crystal & symmetry & system & method & remark & calculated lowest direct bandgap [eV] & experimental value \\
\hline
monoclinic O$_9$Pb$_3$SnTi$_2$ & Cm & -1% uniaxial strain along [010] & LDA & doubtful: the cell may not be fully relaxed & 2.594 & - \\
trigonal SSeW & P$\bar{3}$m1 & - & HSE & - & 2.241 & SSeW (alloy, P63/mmc): optical gap 1.77 eV (1 layer, micro-photoluminescence peak) \\